LDA gives rhombohedral InGeTe2 (space group R-3m, #166) a magnetization M of 0.00 μB per atom.
r2SCAN+rVV10 predicts that the (103) surface of Cs2SnCl4 (space group I4/mmm) (remark: perhaps lowered by a distortion) has a surface energy of 0.18 J/m^2.
r2SCAN predicts that monoclinic HBO2 (space group P21, #4) has a ΔE_f of -1.96 eV atom⁻¹. Experiment gives HBO2 (phase not stated) a formation enthalpy of -794.25 kJ/mol (298.15 K).
r2SCAN predicts that hexagonal TmTa3B8 (space group P6/mmm, #191) (remark: 4f moments left out) has a magnetization M of 0.00 μB per atom.
r2SCAN, for the best-conducting or the mean polarisation predicts that cubic PtGe2 (space group Fm-3m, #225) (wavelength: 830, thickness: 10) (remark: above a zero of ε1 at 1.79 eV that is too damped to count) has a first plasmon energy E_p (best-conducting or mean polarisation) of 18.65 eV.
r2SCAN gives orthorhombic KInBi3P (space group Pnma, #62) a ΔE_f of -0.27 eV atom⁻¹.
PBEsol gives the (10-14) surface of BaPt2Au (space group R-3m) a work function of 3.67 eV.
r2SCAN predicts that a cubic Ta6InSb(211) slab (space group Pm-3, #200) has a surface energy of 2.00 J/m^2.
PBEsol gives ScZrN2 (space group P63/mmc) a shear modulus μ of 170 GPa and a Young modulus of 411 GPa.
r2SCAN gives half-Heusler MgAuSn a minimum ħω_p over polarizations of 6.78 eV, a second-largest principal plasma energy ħω_p as a fraction of the largest of 1, a solar-weighted absorptance of a planar surface of 34 %, a T_vis (daylight, 10 nm thick film) of 69 %, a −ε_1/ε_2 at 633 nm of 1.34 and a power reflection coefficient at 633 nm of 62 %.
r2SCAN predicts that rhombohedral Li3Mo2N4 (space group R-3m, #166) has a magnetization M of 0.00 μB per atom.
PBEsol, from the optical spectrum predicts that cubic NiCu3Ga4Al4 (space group P-43m, #215) (wavelength: 633, thickness: 10) has a Drude plasma frequency of 7.91 eV.
r2SCAN gives a tetragonal GePoO4(110) slab (space group I41/a, #88) a surface energy of 0.78 J/m^2.
HSE06 gives trigonal Pb4CuSe4Br (space group P3m1, #156) an atomic volume of 28.4 Å3/atom.
r2SCAN predicts that the (11-2) surface of Cr2N (space group P21/c) has a work function of 4.57 eV. When Cr2N (P-31m) is measured, the work function is 3.45 eV (film, ion-plasma coating, glow-discharge cleaned, contact potential difference).
r2SCAN+rVV10 predicts that an orthorhombic Cu3GeS4(120) slab (space group Pmn21, #31) has a surface energy of 0.54 J/m^2.
r2SCAN gives ScNi2B2C (space group P4/mmm) a mass density of 5.38 g/cc, a ΔE vs. competing phases of 94 meV per atom, a cohesive energy per atom of 6.00 eV atom⁻¹ and a total DOS at the Fermi energy of 0.45 per eV per atom.
r2SCAN+U gives triclinic KCoMn2O6 (space group P-1, #2) a largest atomic magnetic moment of 2.58 Bohr magnetons, a magnetization of 0.00 T and an E(lowest non-FM order) − E(FM) of -16 meV per magnetic atom.
PBEsol gives tetragonal HfNb6Mo5 (space group P4/mmm, #123) a ΔE_f of -0.08 eV atom⁻¹.
r2SCAN gives monoclinic Ca3AgSn3 (space group C2/m, #12) a ΔE_f of -0.67 eV atom⁻¹.
r2SCAN gives cubic NaSr3Ta4O12 (space group Im-3, #204) a mass density of 7.74 g/cc, a ΔE vs. competing phases of 35 meV per atom, a cohesive energy per atom of 6.71 eV atom⁻¹ and a total DOS at the Fermi energy of 0.19 per eV per atom.
PBEsol gives a rhombohedral SrLa2Si2S2(01-15) slab (space group R-3m, #166) a work function of 3.40 eV.
r2SCAN+U predicts that Cu2V2O7 (space group Fdd2) has an atomic volume of 12.8 Å3/atom. As measured, it has a volume of 12.67 Å³/atom (diffraction).
r2SCAN+U gives monoclinic Ag3Cu8AuO6 (space group C2/m, #12) an atomic volume of 14.5 Å3/atom.
Boltzmann equation in the hybrid HSE06 gives orthorhombic Be2GeSiN4 (space group Pmn21, #31) (temperature: 300) an average lattice thermal conductivity at 300 K (HSE06) of 87.0 W m-1 K-1, a lowest directional lattice thermal conductivity at 300 K from the Boltzmann transport equation with HSE06 of 73.67 W m-1 K-1, a HSE06 Boltzmann-transport lattice thermal conductivity anisotropy (highest/lowest direction) at 300 K of 1.36, an average phonon broadening relative to mode frequency at 300 K from the BTE with the HSE06 hybrid functional of 0.20 % and a coherence (tunnelling) conductivity normalised to total κ_L at 300 K (HSE06 + BTE) of 0.24 %.
phonons alone in r2SCAN, at 300 K predicts that hexagonal ScBeSi (space group P-6m2, #187) (spin-orbit: if heavy) has an electron-phonon resistivity ρ_e-ph at T = 300 K of 13.17 uOhm cm and an electron MFP at 300 K (r²SCAN, incl. SOC correction if any) of 10.4 nm.
r2SCAN predicts that orthorhombic Sn3GeO8 (space group Immm, #71) has a magnetization M of 0.00 μB per atom.
r2SCAN+rVV10 predicts that (B3P4H16)(BF4) (space group P1) has a ΔE_f of -0.70 eV atom⁻¹.
r2SCAN gives a tetragonal NdAg2Ge2(103) slab (space group I4/mmm, #139) a work function of 4.04 eV.
r2SCAN+U gives monoclinic Cu2TiTa3O11 (space group Cc, #9) a ΔE vs. competing phases of 84 meV per atom.
r2SCAN predicts that Ag3Zn5Al3 (space group P3m1) has a ΔE_f of -0.01 eV atom⁻¹.
r2SCAN+rVV10 predicts that an orthorhombic WMoO2S2(100) slab (space group Pmc21, #26) has a surface energy of 1.47 J/m^2.